DFT results

Crystal  Space group  Case  Method  Remark  Result  measured
scandium(III) selenide  No. 62  -  TASK  -  harmonic average of the effective mass of holes over crystal directions 0.549 m_0  -
Ga₃InAs₂Sb₂  No. 25  -  rSCAN  doubtful: it includes the strain energy of another functional's geometry  formation energy -0.3 eV per atom  -
AgAlSiSe₄  No. 82  -  DFT (r2SCAN)  without LO-TO splitting  highest optical phonon frequency at Γ 415 cm-1  -
PdAuNiSn₂  No. 156  -  rMS-RPBEl  -  density of states N(E) averaged over approximately E_F ± 0.2 eV 0.404 states/eV per atom  -
sulfur dioxide  No. 1  -  PET-MAD-S 1.6+D3(BJ) (machine-learned potential)  without LO-TO splitting  highest optical phonon frequency at Γ 1310 cm-1  SO2 (Aea2): highest zone-centre phonon 1322 cm⁻¹ (infrared absorption)
ScRhZn₂  No. 139  on the lattice of ScRhCu2  DFT-PBEsol  -  ab-plane ρ × λ 11.27 10⁻¹⁶ Ω m²; product of resistivity and electron mean free path along the c direction 17.08 10⁻¹⁶ Ω m²  -
Nb₃W₅  No. 229  -  hybrid DFT (HSE06)  doubtful: it includes the strain energy of another functional's geometry  formation energy -0.1 eV per atom  -
GdSH  No. 194  -  PET-OMat-S (machine-learned potential)  -  formation energy -1.6 eV per atom  -